Simulation summary

Formula; Space group; System; Functional; Remark; Result; experimental value
WAl12; Im-3; Be substituting for Al, 4.17% Be; r2SCAN; -; "unit-cell parameter a 7.508 Å; mean dopant–neighbour distance over the 11 closest atoms 2.745 Å; change in cell volume per atom -1.222 %"; -
Sr4MgZn3; Pmm2; Y substituting for Sr (next to 2 Mg and 5 Zn), 1 in 16; r2SCAN; -; "unit-cell parameter a 4.311 Å; b-axis length 4.751 Å; lattice parameter c 12.64 Å; mean dopant–neighbour distance over the 7 closest atoms 3.167 Å; change in cell volume per atom -2.950 %"; -
ZrTa4Nb3N8; P3m1; S substituting for N (site 6 of 8), 3.12% S; r2SCAN; -; "unit-cell parameter a 2.992 Å; lattice parameter c 22.55 Å; mean dopant–neighbour distance over the 6 closest atoms 2.347 Å; change in cell volume per atom 1.465 %"; -
HgZn₂Se₃; Cc; -; r2SCAN; -; "unit-cell parameter a 7.129 Å; b-axis length 12.40 Å; lattice parameter c 7.110 Å"; -
Mn5FeCo6; Cmmm; -; r2SCAN; -; "unit-cell parameter a 4.019 Å; b-axis length 12.05 Å; lattice parameter c 5.678 Å; theoretical density 8.261 g/cc; avg. NN distance r_NN 2.451 Å; shortest interatomic distance d_min 2.444 Å"; -
Pb₇S₃Se₂Te₂; P1; As at the Se position (As_Se) (site 2 of 2), 1 in 4; PBEsol; -; "unit-cell parameter a 4.281 Å; b-axis length 9.673 Å; lattice parameter c 10.58 Å; mean dopant–neighbour distance over the 6 closest atoms 2.952 Å; change in cell volume per atom -0.863 %"; -
FeSi-type RuSi; P2₁3; Nb at the Ru position (Nb_Ru), 1 in 16; r2SCAN; -; "unit-cell parameter a 4.722 Å; mean dopant–neighbour distance over the 13 closest atoms 2.737 Å; change in cell volume per atom 1.077 %"; -
AgZn₂GaSe₄; Pm; -; r2SCAN; -; "unit-cell parameter a 6.748 Å; b-axis length 3.999 Å; lattice parameter c 7.108 Å"; -
Sc₃Rh₄Ga; R3̄m; Pt at the Rh position (Pt_Rh) (8-fold site), 1 in 16; r2SCAN; -; "unit-cell parameter a 4.461 Å; lattice parameter c 21.91 Å; mean dopant–neighbour distance over the 8 closest atoms 2.738 Å; change in cell volume per atom 0.483 %"; -
Ti₃Co₂Cu; -; (110)-oriented film, about 8 Å thick; PBEsol; -; "unit-cell parameter a 4.175 Å; b-axis length 8.989 Å; avg. NN distance r_NN 2.445 Å; z_max − z_min of the atomic positions 6.375 Å"; -
CaYRh₄Ge₄; Cmmm; -; r2SCAN; -; "unit-cell parameter a 5.838 Å; b-axis length 5.840 Å; lattice parameter c 10.33 Å"; -
K₂GeSe₃; P1̄; P at the Se position (P_Se) (site 1 of 3), 1 in 18; HSE06; -; "unit-cell parameter a 6.908 Å; b-axis length 7.541 Å; lattice parameter c 8.741 Å; mean nearest-neighbor distance d_NN of the dopant site 2.240 Å; change in cell volume per atom -0.207 %"; -
Y₂MnSe₄; I4₁/amd; I at the Se position (I_Se), 1 in 16; r2SCAN; -; "unit-cell parameter a 8.222 Å; lattice parameter c 11.62 Å; mean dopant–neighbour distance over the 4 closest atoms 3.102 Å; change in cell volume per atom 1.123 %"; -
MgLa₃Al; Cmcm; -; r2SCAN; -; "unit-cell parameter a 5.553 Å; b-axis length 19.85 Å; lattice parameter c 5.558 Å; theoretical density 5.074 g/cc; avg. NN distance r_NN 3.310 Å; shortest interatomic distance d_min 3.278 Å"; -
FeCoAl2; P4/mmm; Rh substituting for Co, 1 in 8; r2SCAN; doubtful; "unit-cell parameter a 4.084 Å; lattice parameter c 2.854 Å; mean dopant–neighbour distance over the 8 closest atoms 2.531 Å; change in cell volume per atom 1.109 %"; -
BaRhB; P4/nmm; -; r2SCAN; -; "unit-cell parameter a 3.916 Å; lattice parameter c 9.816 Å; theoretical density 5.540 g/cc; avg. NN distance r_NN 2.538 Å; shortest interatomic distance d_min 2.121 Å"; -
Cu2CdSiS4; Pmn21; Co substituting for Si, 1 in 4; r2SCAN; -; "unit-cell parameter a 7.596 Å; b-axis length 6.460 Å; lattice parameter c 6.255 Å; mean dopant–neighbour distance over the 4 closest atoms 2.212 Å; change in cell volume per atom 0.386 %"; -
La₅Pb₃S; P6₃/mcm; Sb at the Pb position (Sb_Pb), 1 in 12; r2SCAN; -; "unit-cell parameter a 9.662 Å; lattice parameter c 7.124 Å; mean dopant–neighbour distance over the 13 closest atoms 3.710 Å; change in cell volume per atom -0.521 %"; -
Sc5SiTe4; I4/m; Ge substituting for Si, 1 in 4; r2SCAN; -; "unit-cell parameter a 9.239 Å; lattice parameter c 5.784 Å; mean dopant–neighbour distance over the 6 closest atoms 2.756 Å; change in cell volume per atom 0.100 %"; -
Zr₂TiSe₃Te₃; Cm; -; r2SCAN+D3(BJ); -; "unit-cell parameter a 14.39 Å; b-axis length 3.809 Å; lattice parameter c 9.443 Å; theoretical density 5.745 g/cc; avg. NN distance r_NN 2.689 Å; lattice parameter β (conventional cell) 108.3 degrees"; -
Hf₅Al₂N₃; R3̄m; -; r2SCAN; -; "unit-cell parameter a 3.174 Å; lattice parameter c 50.88 Å"; -
Mg₂C₃; C2/m; P at the C position (P_C) (5-fold site), 1 in 24; r2SCAN; -; "unit-cell parameter a 4.806 Å; b-axis length 4.737 Å; lattice parameter c 5.105 Å; mean nearest-neighbor distance d_NN of the dopant site 1.821 Å; change in cell volume per atom 3.587 %"; -
AlSiP₃; Pnma; -; HSE06; -; "unit-cell parameter a 5.865 Å; b-axis length 9.855 Å; lattice parameter c 6.100 Å; theoretical density 2.788 g/cc; avg. NN distance r_NN 2.253 Å; shortest interatomic distance d_min 2.172 Å"; a = 5.861, b = 9.872, c = 6.088 Å (diffraction, on the paper's own axes)
Ba₂HgPSb; P2₁/m; -; HSE06; -; "unit-cell parameter a 8.074 Å; b-axis length 4.702 Å; lattice parameter c 9.919 Å; theoretical density 5.788 g/cc; avg. NN distance r_NN 2.806 Å; lattice parameter β (conventional cell) 106.9 degrees"; -
MgC2; P42/mnm; Rh substituting for Mg, 1 in 16; HSE06; -; "unit-cell parameter a 3.918 Å; lattice parameter c 4.902 Å; change in cell volume per atom -1.462 %"; -
TaSe₂; P6̄m2; Ga at the Ta position (Ga_Ta) (site 3 of 3), 1 in 12; r2SCAN+D3(BJ); -; "unit-cell parameter a 3.479 Å; lattice parameter c 25.31 Å; mean dopant–neighbour distance over the 6 closest atoms 2.854 Å; change in cell volume per atom 0.517 %"; -
In4Al2NP5; Pm; Sn substituting for P (site 4 of 5), 1 in 10; r2SCAN; -; "unit-cell parameter a 6.897 Å; b-axis length 3.962 Å; lattice parameter c 9.942 Å; mean dopant–neighbour distance over the 4 closest atoms 2.678 Å; change in cell volume per atom 2.660 %"; -
CsMnTe₂; P1̄; -; r2SCAN; -; "unit-cell parameter a 3.964 Å; b-axis length 7.377 Å; lattice parameter c 10.64 Å"; -
As₈Te₃; C2/m; -; r2SCAN+D3(BJ); -; "unit-cell parameter a 6.725 Å; b-axis length 3.882 Å; lattice parameter c 20.47 Å"; -
YRhAl₅; P4/mmm; Cd at the Al position (Cd_Al) (12-fold site), 5% Cd; r2SCAN; -; "unit-cell parameter a 4.285 Å; lattice parameter c 6.911 Å; mean dopant–neighbour distance over the 12 closest atoms 3.046 Å; change in cell volume per atom 0.934 %"; -
NaBaScSi2O7; P21/m; -; HSE06; -; "unit-cell parameter a 6.847 Å; b-axis length 5.631 Å; lattice parameter c 8.833 Å; lattice parameter β (conventional cell) 109.4 degrees"; -
ordered Hf₀.₂₅Zr₀.₇₅S₀.₂₅Te₁.₇₅; P3m1; Lu at the Hf position (Lu_Hf), 1 in 4; r2SCAN+D3(BJ); -; "unit-cell parameter a 3.950 Å; lattice parameter c 26.48 Å; mean dopant–neighbour distance over the 6 closest atoms 2.943 Å; change in cell volume per atom 0.091 %"; -